DFT results

1. monoclinic MgCd3Sb4 (Pc), temperature: 600, bands: hse06, carriers: holes, doping: 19: perturbation theory (r2SCAN) electronic permittivity, as AMSET was given it 17.8
2. orthorhombic Cu5ZnPt2O8 (Immm): r2SCAN+U energy above competing phases 20 meV/atom
3. cubic W3Al (Pm-3n): r²SCAN density 15.63 g/cm³, energy above competing phases -13 meV/atom, cohesive energy 6.96 eV/atom, states at Fermi level 0.39 per eV per atom
4. trigonal YCuZnAs2 (P3m1), temperature: 900, bands: hse06, carriers: electrons, doping: 19: strained cells' stresses (r2SCAN) longitudinal modulus, as AMSET was given it 135 GPa
5. orthorhombic K2TeS2 (Cmc2_1), start: r²SCAN: GW (G0W0@r2SCAN) computed band gap 2.25 eV
6. orthorhombic LuHf3C4 (Cmmm), (2 0 1) surface: r²SCAN work function 4.36 eV
7. tetragonal CaNiCuP2 (P4/nmm): r²SCAN volume 14.7 Å³ per atom
8. Na3Au5S4 (R-3m): HSE lattice thermal conductivity along a at 300 K by the Boltzmann equation in HSE06 0.76 W/(m K), lattice thermal conductivity along b at 300 K by the Boltzmann equation in HSE06 0.76 W/(m K), lattice thermal conductivity along c at 300 K by the Boltzmann equation in HSE06 1.90 W/(m K), free path beyond which half of the heat is carried at 300 K by the Boltzmann equation in HSE06 12.3 nm, mean lattice thermal conductivity with one isotope of each element at 300 K by the Boltzmann equation in HSE06 1.14 W/(m K), share of the heat-carrying phonons' scattering that is by four-phonon collisions at 300 K by the Boltzmann equation in HSE06 18.0 %
9. tetragonal Pd3PtZn4 (I4/mmm): r²SCAN net moment 0.00 μB per atom
10. tetragonal Sc4AsS3 (I4/mmm): phonons alone in r2SCAN, at 300 K mean free path of electrons at 300 K in r2SCAN 4.5 nm
11. tetragonal Fe2NiH (I4/mmm): phonons alone in PBEsol, with the spins held in order, at 300 K phonon-limited resistivity at 300 K 8.05 μΩ cm, phonon-limited mean free path of electrons at 300 K 18.6 nm
12. orthorhombic zirconia (ZrO2) (Pbcn): HSE computed least direct gap 5.96 eV [measured: ZrO2 (monoclinic, P21/c): smallest direct gap = 5.3 eV (electron energy loss spectroscopy)]